Formula & Symmetry & System & Functional & Result & lab value \\
\hline
ScBN2 & C2/m & -1% uniaxial strain along [100] & rev-vdW-DF2 & theoretical electronic band gap 0.00 eV & - \\
chromium nitride & I4/mmm, tetragonal & +2% (110) biaxial strain & HSE06 & largest local spin magnetic moment μ$_{spin}$ 2.756 μ_B & unstrained CrN (phase not stated): ordered moment 2.4 μB (for Cr, 77 K) \\
HfCo$_{4}$Zn$_{2}$Ge & P4/mmm, tetragonal & in the HfRu$_{4}$Zn$_{2}$Ge lattice & r²SCAN & DOS within ~0.2 eV of E$_{F}$ 0.689 states/eV per atom; spin polarization ratio near the Fermi energy -25.28 %; largest local spin magnetic moment μ$_{spin}$ 0.984 μ_B & - \\
SrZrP2O8 & P-3m1 & - & LDA+U & theoretical electronic band gap 3.60 eV & - \\
PtPdZnGa & P4mm, tetragonal & in the PtPdAgGa lattice & r2SCAN+SOC & DOS within ~0.2 eV of E$_{F}$ 0.292 states/eV per atom; average Fermi velocity 8.043 10⁵ m/s & - \\
SnGeC$_{10}$ & P3m1, trigonal & - & MS2 & DOS within ~0.4 eV of E$_{F}$ 0.126 states/eV per atom & - \\
Mg$_{2}$CdI$_{6}$ & C2/m, monoclinic & at 4 GPa & rMS-RPBEl & theoretical minimum direct band gap 2.637 eV & - \\
In$_{3}$Ga$_{2}$P$_{4}$As & I$\bar{4}$m2, tetragonal & - & B1WC & theoretical minimum direct band gap 1.363 eV & - \\
Mn3Fe2Co2 & R3m & +1% biaxial strain in the (0001) plane & r²SCAN & unit-cell parameter a 2.449 Å; c lattice constant 41.59 Å; theoretical density 9.092 g/cm³; mean distance to the closest neighbouring atom 2.400 Å; distance from iron to the closest atom in its first coordination shell 2.376 Å; longest center-to-vertex distance in the Fe coordination polyhedron 2.484 Å & - \\
K4Cu2AsSb & Amm2 & -3% uniaxial strain along [100] & PBEsol & theoretical minimum direct band gap 1.210 eV & - \\
CoNi3Se2S2 & Cmm2 & - & LDA & DOS within ~0.2 eV of E$_{F}$ 0.735 states/eV per atom; spin polarization ratio near the Fermi energy 29.80 %; largest local spin magnetic moment μ$_{spin}$ 1.041 μ_B & - \\
ReAgF$_{6}$ & R$\bar{3}$, rhombohedral & - & SevenNet-l3i5 (machine-learned potential) & mean atomic volume 17.5 Å³ per atom & - \\
CsBiSSe & R3m & -1.6% biaxial strain in the (0001) plane & HSE06 & average electron effective mass 0.22 m_0 & - \\
Ta$_{4}$MoSe$_{10}$ & R3m, rhombohedral & - & r2SCAN+rVV10 & mean atomic volume 21.8 Å³ per atom & - \\
CuLi$_{2}$IrH$_{6}$ & P$\bar{3}$m1, trigonal & - & rSCAN & theoretical minimum direct band gap 1.932 eV & - \\
scheelite-type LuVO4 & I41/a & - & B3LYP & theoretical minimum direct band gap 4.387 eV & LuVO4 (I41/amd): band gap 3.76 eV (optical absorption) \\